* WMoVSe6, neutral Se vacancy (next to 1 V and 2 W) in a sheet, 27-atom cell: BEEF-vdW (remark: doubtful) ionization potential 5.42 eV
* ordered In0.5Ga0.5As in R3, rhombohedral, neutral vacant As site (Va_As) (site 1 of 4), 32-atom supercell, referenced to the pure elements: LDA (remark: doubtful: it includes the strain energy of another functional's geometry) defect formation enthalpy ΔH_f 2.59 eV
* Co3Pt4Ni2, (100) film, about 8 Å thick (on the ordered crystal's own axes), with Cu for the outermost Pt: PBEsol N(E) within ~0.2 eV of E_F 1.100 states/eV per atom, degree of spin polarisation around E_F -60.14 %, maximum spin magnetic moment on a single atom 2.025 μ_B
* ordered TiPtGe0.5Si0.5 in Pm, monoclinic, Sb-for-Si substitution (Sb_Si) (site 3 of 4), 1 in every 8 substituted: HSE06 calculated largest gap near E_F 1.578 eV, calculated energy gap between occupied and unoccupied states 0.000 eV
* 4H-SiC, (10-10) slab, H-passivated thin film, t = 8.0 Å: r²SCAN ionization potential 5.21 eV
* ZrTiNbN3 in C2/c, monoclinic, (0 1 0) slab, t_film = 14.0 Å: r²SCAN γ_surf 2.55 J/m2
* HfMn8Al3 in P3m1, trigonal, Zn-for-Al substitution (Zn_Al) (next to 3 Al, 1 Hf and 12 Mn), 1 in every 9 substituted: PET-OMat-S (machine-learned potential) substitution energy E_sub 0.88 eV
* La2O in P4/mmm, tetragonal, (1 1 0) slab, t_film = 5.1 Å: r²SCAN γ_surf 0.69 J/m2
* ordered InSe0.75S0.25, neutral vacant In site (Va_In) (site 3 of 8) in a sheet, periodic cell with 32 atoms: PBEsol (remark: doubtful: the cells may differ in a second way, such as a distortion that only some of them made, so their differences needn't come from the stated change) calculated largest gap near E_F 0.789 eV
* ordered Sn0.5Ge0.5Se0.25Te0.75 in Cm, monoclinic: PBEsol unit cell dimension a 7.333 Å, lattice parameter b 4.231 Å, c lattice constant 14.29 Å, density ρ 6.421 g/cc, mean nearest-neighbour distance 2.894 Å, average distance between Se and its 6 nearest neighbours 2.919 Å
* δ-YH2: LDA calculated band gap 0.00 eV
* Mg2In5Bi in Pbam, neutral In vacancy (site 1 of 3), 32-atom cell, from the pure elements: PET-OMAD-S (machine-learned potential) defect formation enthalpy ΔH_f 0.33 eV
* LaIrSbO in P4/nmm, tetragonal, (1 0 1) slab, t_film = 7.6 Å: r2SCAN+D3(BJ)-ATM γ_surf 1.17 J/m2
* YSc4CuS8 in R3m, rhombohedral, neutral vacant Sc site (Va_Sc) (4-fold site), 28-atom supercell, referenced to the pure elements: PET-OMat-S (machine-learned potential) defect formation enthalpy ΔH_f 6.67 eV
* CsAgPSe3 in P21/c, monoclinic, neutral Li interstitial (Li_i), periodic cell with 24 atoms: PBEsol calculated largest gap near E_F 0.837 eV, calculated energy gap between occupied and unoccupied states 0.000 eV; vs expt.: undoped CsAgPSe3 (P21/c): band gap = 2.55 eV (powder, 295 K, diffuse reflectance)
* ordered CuIn0.5Al0.5O2 in C2/m, monoclinic, neutral vacant Al site (Va_Al), periodic cell with 32 atoms: r2SCAN+rVV10 net spin magnetization integrated over the cell 3 μ_B, maximum spin magnetic moment on a single atom 0.313 μ_B
* Fe4Al3 in I4/mmm, tetragonal, (1 0 1) slab, t_film = 8.7 Å: r²SCAN γ_surf 2.20 J/m2
* Ga4NP2As in P-4m2, tetragonal, Si-for-As substitution (Si_As), 1 in every 4 substituted: DD-r2SCANH (remark: doubtful) net spin magnetization integrated over the cell 1 μ_B
* YbOBr in P4/nmm, tetragonal, two-dimensional (2D) nanosheet, 2L: vdW-DF2 (remark: 4f levels left out) ionization potential 7.63 eV
* ordered CsRb0.5KLi0.5Bi in R3m, rhombohedral: PBEsol (remark: doubtful) m_h* (harmonic average over directions) 1.212 mₑ
* Cs2Ga2As2O in C2/m: LDA conduction-band effective mass 0.27 mₑ
* ordered In0.75Ga0.25P0.75Sb0.25 in Amm2, orthorhombic, (0 1 0) slab, t_film = 12.5 Å: PBEsol ionization potential 4.52 eV
* SrZn3 in C2/m, monoclinic, (1 0 0) slab, t_film = 15.2 Å: HSE06 N(E) within ~0.4 eV of E_F 0.443 states/eV per atom
* Ca2PtPd3Si4 in P-4m2, tetragonal, neutral Ca antisite on the Pd site (Ca_Pd) (4-fold site), periodic cell with 40 atoms: WC N(E) within ~0.4 eV of E_F 0.430 states/eV per atom